PBE+rVV10L run on ZrTi2S6 (space group P-3m1), in the ZrSn2S6 lattice finished: hole conductivity effective mass (directional harmonic mean) = 0.791 m_0
GGA-PBE run on orthorhombic NiGe finished: d_max from Ni to its first coordination shell = 2.828 Å
SevenNet-l3i5+D3(BJ) (machine-learned potential) run on TaNbN2 (space group Imm2) (remark: without LO-TO splitting) finished: maximum zone-center phonon frequency (no LO-TO splitting) = 509 1/cm
GGA-PBE run on L12 Ni3Ge (space group Pm-3m), pressure: 4 GPa finished: ⟨v_F⟩ = 1.647 10⁵ m/s
MACE-MPA-0 (machine-learned potential) run on Rb3K3Ag2O2 (space group Pmmm) finished: volume per atom = 33 Å³ per atom
GW (G0W0 from PBE) run on Si3Ge5 (space group P-43m) finished: theoretical energy band gap = 1.0 eV
GGA-PBE run on Na4MgAu (space group I422) finished: density of states within about 0.2 eV of the Fermi energy = 0.394 states/eV per atom
LDA run on CoNiCu2 (space group P3m1), (0001) plane strained biaxially by -2.4% finished: total magnetic moment per atom = 0.4 μB per atom
GGA-PBE run on SiO2 (space group P6522) finished: E_f = -2.7 eV atom⁻¹ [observed: SiO2 (alpha quartz, P3121): formation enthalpy = -910.94 kJ/mol]
GGA-PBE run on ilmenite-type MgSnO3 (space group R-3) finished: B_0 = 140 GPa
HSE06@PBE run on AlIn3P4 (space group P-43m), +2% uniaxial deformation along [110], cell otherwise fixed finished: theoretical smallest direct gap = 1.789 eV [observed: AlIn3P4 (alloy, P63mc): band gap = 2.05 eV (nanostructure, 300 K, cathodoluminescence)]
rVV10 run on AuInCl4 (space group C2/m) (remark: doubtful: it includes the strain energy of another functional's geometry) finished: E_f = -0.8 eV atom⁻¹